Simulation summary

* orthorhombic In₄SiGeS₂Te₄ in Amm2, No. 38, 1.5 GPa: PET-MAD-S 1.6 (machine-learned potential) atomic volume 25.6 Å³ per atom
* trigonal HfTaNb₂C₂ in P3m1, No. 156, lattice fixed to that of TiTaNb₂C₂: DFT (PBEsol) ρ0λ along c 17.69 10⁻¹⁶ Ω m²
* hafnon (hafnium silicate): DFT (PBEsol) Hill shear modulus 111.0 GPa, E_Hill 287.8 GPa, elastic stiffness constant C11 441.3 GPa, elastic stiffness constant C12 73.41 GPa, elastic stiffness constant C13 152.9 GPa, elastic stiffness constant C33 491.8 GPa; vs measured: Young's modulus = 297 GPa (powder, nanoindentation)
* Cd2Mg2SSe3 in Amm2: DFT-LDA electron effective mass 0.13 m_e
* orthorhombic MgZnO₂ in Pmmn, No. 59, -0.75% (100) biaxial strain: HSE06 hybrid DFT computed band gap 4.25 eV; vs measured: MgZnO2 (alloy, P63mc): band gap = 4.5 eV (film)
* tetragonal Ti₄NiPd in P4/mmm, No. 123: HSE06 hybrid DFT computed band gap 0.00 eV
* tetragonal Ga₄NPAs₂ in I4̄, No. 82: HSE06 hybrid DFT computed band gap 1.26 eV
* tetragonal YSc₄ in I4/mmm, No. 139: PBEsol+U electronic density of states near the Fermi level (within about 0.2 eV) 1.797 states/eV per atom
* monoclinic Ga₃BAsSb₂P in Pm, No. 6: PET-OMAD-S (machine-learned potential) formation energy per atom -0.03 eV atom⁻¹
* tetragonal Li₃AgCl₄ in I4̄2m, No. 121: SevenNet-0 (machine-learned potential) (remark: without LO-TO splitting) highest-frequency Γ mode without LO–TO splitting 345 1/cm
* Cs2LaAgI6 in P-3m1: DFT (PBEsol) elastic stiffness constant C44 -0.51 GPa
* LaAuNiZn in R3m: HSE03 computed band gap 0.00 eV
* orthorhombic ZrCoZn in Cmcm, No. 63: MACE-MPA-0 (machine-learned potential) (remark: without LO-TO splitting) highest-frequency Γ mode without LO–TO splitting 231 1/cm
* monoclinic ZrTi₂SnS₈ in P2/m, No. 10: HSE12s computed smallest direct gap 1.306 eV
* CsCl-type lithium auride, m/n superlattice, m = 1, n = 1: DFT (PBEsol) atomic volume 14.3 Å³ per atom
* MnNiPtAl in F-43m: DFT (PBEsol) electronic density of states near the Fermi level (within about 0.2 eV) 0.598 states/eV per atom, average band velocity magnitude at EF 4.926 10⁵ m/s, spin polarization near the Fermi level -29.78 %, largest local magnetic moment (spin contribution) 3.539 μB
* tetragonal MgSe₂ in I4/mcm, No. 140: AM05 electronic density of states near the Fermi level (within about 0.2 eV) 0.093 states/eV per atom
* C49 zirconium disilicide: r²SCAN-L atomic volume 16.8 Å³ per atom; vs measured: volume = 16.79 Å³/atom (diffraction)
* monoclinic CsAg₂TlCl₄ in P2/m, No. 10: r²SCAN+D4 formation energy per atom -1.15 eV atom⁻¹
* trigonal Sc₂GaN₃ in P3̄m1, No. 164, +1% biaxial (0001) strain at constant perpendicular cell length: PBE0-1/3 computed band gap 3.21 eV
* rhombohedral CsNa₂BiBr₆ in R3, No. 146, -1.2% (0001) biaxial strain: HSE06 hybrid DFT computed band gap 4.49 eV
* WC-type ruthenium monoboride: GW (G₀W₀@PBE) computed band gap 0.00 eV
* orthorhombic RbInSe in Cmcm, No. 63: r2SCAN meta-GGA cell length a 4.113 Å, b-axis length 18.36 Å, lattice parameter c 5.376 Å, ρ 4.569 g/cm3, average nearest-neighbor distance ⟨dNN⟩ 3.000 Å, shortest center-to-vertex distance in the Rb coordination polyhedron 3.469 Å
* tetragonal La₂Zn₂PSbO₂ in P4mm, No. 99, +1.5% uniaxial strain parallel to [100]: DFT (PBEsol) atomic volume 19.1 Å³ per atom